crystal & symmetry & system & functional & remark & result & lab value \\
\hline
Ni$_{11}$CoO$_{16}$ & P$\bar{4}$m2 & - & PBE+U & - & net magnetic moment μ 0.04 μB per atom & - \\
Co$_{3}$Ti$_{3}$Ge$_{2}$Si & P$\bar{6}$ & -1% biaxial strain in the (0001) plane & DFT-PBEsol & - & lattice parameter a 5.973 Å; lattice parameter c 3.763 Å; crystal density 7.053 g cm⁻³; avg. NN distance r$_{NN}$ 2.387 Å; smallest first-neighbour distance of silicon 2.272 Å; longest Si–neighbour distance in the first coordination sphere 2.558 Å & - \\
Sc2Al2As3N & I4/mmm & - & PBEsol+SOC & - & DOS near E$_{F}$ (about ±0.2 eV) 0.167 states/eV per atom & - \\
V$_{2}$ErYO$_{8}$ & I$\bar{4}$ & -1.5% biaxial strain in the (001) plane & DFT-PBEsol & - & calculated E$_{g}$ 0.64 eV & - \\
Nb$_{2}$Se$_{3}$Te & P3m1 & - & r2SCAN+rVV10 & doubtful: it includes the strain energy of another functional's geometry & E$_{form}$ -0.85 eV per atom & - \\
In$_{3}$AlO$_{6}$ & R32 & R3 order with 38% unlike pairs & DFT-r2SCAN & - & crystal density 6.667 g cm⁻³; avg. NN distance r$_{NN}$ 2.011 Å; lattice parameter a 5.334 Å; lattice parameter c 28.35 Å & - \\
L21 AlCo$_{2}$Cr & - & - & DFT-PBE & - & DOS near E$_{F}$ (about ±0.2 eV) 0.922 states/eV per atom; mean Fermi velocity ⟨v$_{F}$⟩ 1.331 10⁵ m/s; spin polarization near E$_{F}$ 99.61 %; maximum site-projected spin moment 1.462 Bohr magnetons & - \\
Ga$_{3}$In$_{2}$N$_{5}$ & R3m & +2% biaxial strain in the (0001) plane, other dimensions held & SCAN & - & calculated minimum direct band gap 0.403 eV & Ga3In2N5 (alloy, P63mc): band gap 2.05 eV (film, optical transmission) \\